Computed values

Within SevenNet-l3i5 (machine-learned potential), titanium tantalum carbide (TiTaC2) (P4/mmm) is found to have a B0 of 292 GPa.
Within PET-OMAD-S (machine-learned potential), the Ag-Pd-Al compound AgPdAl2 (Fm-3m) is found to have a B0 of 128 GPa.
open-framework Si (Si24) was studied in PBEsol, where its B0 equals 82 GPa. As measured, it has a bulk modulus of 91 GPa (powder, synchrotron X-ray diffraction in a diamond anvil cell).
Ga3P2Sb (P3m1) was studied in LDA, where its B0 equals 73 GPa.
Within MACE-MPA-0 (machine-learned potential), CaF2-type NiSi2 is found to have a B0 of 164 GPa.
Cu3NiSb3As5 (Pm) was studied in PET-OMat-S (machine-learned potential), where its B0 equals 85 GPa.
Within PBEsol, CsKMnH6 (F-43m) is found to have a B0 of 14 GPa.
titanium nitride (TiN) was studied in PBEsol, where its B0 equals 297 GPa. Measurements on it find a bulk modulus of 325 GPa (cubic).
Within PET-OMat-S (machine-learned potential), titanium yttrium germanide (TiY2Ge2) (P4/mbm) is found to have a B0 of 85 GPa.
ordered Ga0.5Al0.5As (Pmc2_1) was studied in PET-OMat-S (machine-learned potential), where its B0 equals 63 GPa.
Within PBEsol, rutile TiO2 is found to have a B0 of 226 GPa. As measured, TiO2 (P42/mnm) has a bulk modulus of 222 GPa (rutile, isothermal, K' fixed at 4, high-pressure compression).
CuAu-ordered InGaSb2 (P-4m2) was studied in PBE, where its B0 equals 40 GPa.
Within PBE, ordered Ta0.5Nb0.5Mo (Pmmm) is found to have a B0 of 220 GPa.
HgZn4S3Se2 (R3m) was studied in PET-MAD-S 1.6+D3(BJ) (machine-learned potential), where its B0 equals 67 GPa.
Ge2CO2 (I-4m2) was studied in LDA, where its B0 equals 88 GPa.
scandium aluminum nitride (Sc2AlN3) (Immm) was studied in MACE-MPA-0 (machine-learned potential), where its B0 equals 219 GPa.